According to G0W0 with spin-orbit coupling, LuAgTe₂ (space group P3m1, no. 156) has a computed bandgap of 1.9 eV.

According to HSE06, InSbTe3 (space group R3m) (remark: without spin-orbit coupling) has a computed bandgap of 0.1 eV.

According to HSE06, Li6Si2O7 (space group P-421m) has a computed bandgap of 6.7 eV.

At the r2SCAN level, TiRhAs (space group Pnma) shows a computed bandgap of 0.0 eV.

According to r2SCAN, Cu₂HgSiTe₂Se₂ (space group Fmm2, no. 42) has a computed bandgap of 0.1 eV.

At the HSE06 level, CaGeO₃ (space group R3̄m, no. 166) shows a computed bandgap of 4.7 eV.

At the r2SCAN level, Ca₅Al₂Bi₆ (space group Pbam, no. 55) shows a computed bandgap of 0.0 eV.

According to HSE06, MnIrBr₆ (space group R3̄, no. 148) has a computed bandgap of 0.0 eV.

According to r2SCAN+rVV10, ordered ZnTe₀.₈S₀.₂ (space group Imm2, no. 44) has a computed bandgap of 1.5 eV.

According to HSE06, YAuO₂ (space group P6₃/mmc, no. 194) has a computed bandgap of 3.6 eV.

At the HSE06 level, Fe₃Se₄S₂ (space group Pm, no. 6) shows a computed bandgap of 1.5 eV.

At the HSE06 level, Zn(N₃)₂ (space group C2, no. 5) shows a computed bandgap of 5.2 eV.

At the DD-r2SCANH with spin-orbit coupling level, LiBe₂GaTe₄ (space group I4̄2m, no. 121) shows a computed bandgap of 2.1 eV.

At the PBEsol level, Ti₃Ge (space group P6₃/mmc, no. 194) shows a computed bandgap of 0.0 eV.

According to evGW0, Mg2ZnAs2 (space group P3m1) has a computed bandgap of 1.4 eV.

According to HSE06, Cu₂CdSiTeS₃ (space group Cm, no. 8) has a computed bandgap of 1.7 eV.

According to r2SCAN, Al₂GeSe (space group I4̄2d, no. 122) has a computed bandgap of 1.5 eV.

According to r2SCAN, ordered Ba₀.₄Sr₀.₄Ca₀.₂TiO₃ (space group Pm, no. 6) has a computed bandgap of 2.3 eV.

At the HSE06 level, ordered CdTe₀.₇₅S₀.₂₅ (space group Pmm2, no. 25) shows a computed bandgap of 1.4 eV.

At the an optimally tuned hybrid with spin-orbit coupling level, Mg4HgS5 (space group R3m) shows a computed bandgap of 2.8 eV.

According to HSE06, Zn₂AsI (space group I4̄2d, no. 122) has a computed bandgap of 2.1 eV.

According to HSE06, TlSc(SO₄)₂ (space group P3̄m1, no. 164) has a computed bandgap of 6.0 eV.

At the DD-r2SCANH with spin-orbit coupling level, β-Ag₃VO₄ shows a computed bandgap of 2.5 eV.

According to HSE06, In3AlSb4 (space group I-42m) has a computed bandgap of 0.8 eV.

According to G0W0 with spin-orbit coupling, In4Se3S (space group R3m) has a computed bandgap of 1.5 eV.

At the HSE06 level, PaTaO₅ (space group C2/c, no. 15) shows a computed bandgap of 4.4 eV.

At the optB86b-vdW level, 1T-PdSe₂ shows a computed bandgap of 0.0 eV. In the lab, PdSe2 (orthorhombic, Pbca) shows a band gap of 0.4 eV (polycrystal, thermal gap, p-type).

At the HSE06 level, ordered MgTe₀.₂₅Se₀.₇₅ (space group Pmn2₁, no. 31) shows a computed bandgap of 3.4 eV.

According to r2SCANh, ZnSnF4 (space group Cmc21) has a computed bandgap of 5.2 eV.

At the r2SCANh level, ordered Hg₀.₂Cd₀.₈Te (space group R3m, no. 160) shows a computed bandgap of 1.1 eV. In the lab, Hg0.2Cd0.8Te (alloy, F-43m) shows a band gap of 1.05 eV (300 K, optical transmission).

At the r2SCAN level, tetragonal CsN3 (space group I4/mcm) shows a computed bandgap of 4.7 eV.

According to an optimally tuned hybrid with spin-orbit coupling, AgHgSeF (space group Pmma) has a computed bandgap of 1.5 eV.